First-principles data

HSE06 predicts that tetragonal ordered Hg0.5Cd0.5Se (space group P-4m2) has a calculated band gap of 0.63 eV.
r2SCAN gives hexagonal SrCu2Al3 (space group P6/mmm) a formation energy of -0.32 eV/atom.
r2SCAN predicts that Li8Cd (space group I4/mmm) has a shear modulus of 7 GPa and a Young's modulus of 17 GPa.
In the lab, C3O6N8 (P21212) shows a volume of 12.33 Å³/atom (130 K, diffraction). r2SCAN+rVV10 gives orthorhombic C3O6N8 (space group P21212) a volume of 11.8 Å³/atom.
r2SCAN gives a (112)-oriented surface of orthorhombic Ca2Pd2Ag (space group Immm) a surface energy of 0.86 J/m2.
r2SCAN gives LaZn2Al2 (space group I4/mmm) a density of 5.46 g/cm³, an energy above competing phases of -35 meV/atom, a cohesive energy of 3.32 eV/atom and a states at Fermi level of 0.30 per eV per atom.
RPBE gives the (20-1) surface of TiTaMo (space group C2/m) an adsorption energy of H by RPBE of -0.817 eV.
HSE06 gives monoclinic Zn2P2S6 (space group C2/m) a calculated least direct gap of 3.57 eV.
r2SCAN gives the neutral Ga vacancy (V(Ga)) in hexagonal Nb2MoGaC2 (space group P63/mmc) (Ga-rich) a formation energy of 1.97 eV.
r2SCAN+rVV10 predicts that In2SbTe3 (space group Immm) has a calculated band gap of 0.00 eV.
r2SCAN gives tetragonal Sc2CoZn (space group P4/mmm) a density of 5.19 g/cm³, an energy above competing phases of -7 meV/atom, a cohesive energy of 3.94 eV/atom and a states at Fermi level of 0.51 per eV per atom.
HSE06 gives rhombohedral BaSn2P2 (space group R-3m) a calculated band gap of 0.22 eV.
r2SCAN gives orthorhombic SrIr2B2 (space group Fddd) a formation energy of -0.73 eV/atom.
r2SCAN+rVV10 predicts that the neutral Sb vacancy (V(Sb)) in cubic K3SbTe3 (space group P213) (Sb-rich) has a formation energy of 1.84 eV.
r2SCAN predicts that orthorhombic IrZnIn (space group Pnma) has a volume of 16.6 Å³/atom.
DD-r2SCANH with spin-orbit coupling predicts that löllingite-type RuAs2 has an excess of the least direct gap over the band gap by DD-r2SCANH of 0.43 eV.
r2SCAN gives orthorhombic ordered Sc0.5Al0.5N (space group Pna21) a net magnetic moment of 0.00 μB/atom.
r2SCAN predicts that orthorhombic CaAl2S4 (space group Imma) has an electronic permittivity by r2SCAN of 5.33.
r2SCAN gives olivine-type Mn2SiS4 (space group Pnma) a shear modulus of 31 GPa and a Young's modulus of 80 GPa.
When Y2O2S (P-3m1) is measured, the band gap is 4.8 eV. G0W0 with spin-orbit coupling predicts that hexagonal Y2O2S (space group P-3m1) has a calculated band gap of 4.87 eV.
r2SCAN+rVV10 predicts that MgHgSn2As4 (space group I-4) has a volume of 27.7 Å³/atom.
r2SCAN predicts that ZrMoO4 (space group I41/amd) has a formation energy of -2.80 eV/atom.
r2SCAN predicts that Bi6OsO12 (space group R-3) has a formation energy of -1.25 eV/atom.
r2SCAN+rVV10 gives Ba2Cu2HfSe5 (space group C2/m) a density of 6.58 g/cm³, an energy above competing phases of -6 meV/atom and a cohesive energy of 4.80 eV/atom.